HfSn<sub>3</sub>S<sub>6</sub>Se<sub>2</sub> (P3m1) by HSE06 -> strong optical absorption onset E<sub>onset</sub> at 10 μm⁻¹ 2.845 eV, reflectance (589 nm) 25.70 %, index of refraction at 589 nm 3.056, absorption index k at 589 nm 0.034, index of refraction at 193 nm 2.806, absorption index k at 193 nm 2.102
Fe<sub>4</sub>Co<sub>8</sub>Al<sub>3</sub>Si (Pm-3m) by r2SCAN -> DOS near E<sub>F</sub> (about ±0.4 eV) 0.260 states/eV per atom, spin polarization near E<sub>F</sub> 43.34 %, maximum local spin moment 2.957 μB
In<sub>2</sub>Si<sub>2</sub>P<sub>3</sub>Br<sub>3</sub>, two-dimensional (2D) nanosheet by GLLB-SC -> calculated E<sub>gap</sub> 2.83 eV
Sc<sub>3</sub>UCo<sub>6</sub>Ge<sub>2</sub> (P3m1), +3% isotropic strain within the (0001) plane by r2SCAN -> strain perpendicular to the (0001) plane -2.163 %
BaAl<sub>2</sub>O<sub>4</sub> (barium aluminum oxide) (P6<sub>3</sub>22), +1.2% isotropic strain within the (0001) plane by PBE0 -> calculated direct band gap 6.379 eV; vs observed: unstrained BaAl2O4 (P63): band gap = 5.8 eV (approximate)
C<sub>4</sub>H<sub>16</sub>B<sub>5</sub>NO<sub>11</sub> (P1), -0.75% isotropic strain within the (001) plane by r²SCAN+rVV10 (remark: doubtful: the cell isn't fully relaxed) -> volume 9.0 Å³ per atom; vs observed: unstrained C4H16B5NO11 (P1): volume = 9.50 Å³/atom (120 K, diffraction)
Cr<sub>3</sub>Au<sub>5</sub> (Cmmm), at p = 4 GPa by PET-OMat-S (machine-learned potential) (remark: not the ground state) -> volume 16.6 Å³ per atom
L12 Fe<sub>3</sub>Pt (Pm-3m) by r²SCAN+SOC -> maximum local spin moment 3.054 μB, maximum on-site orbital magnetic moment (absolute value) 0.087 μB; vs observed: ordered moment = 2.7 μB (ordered fcc, for Fe)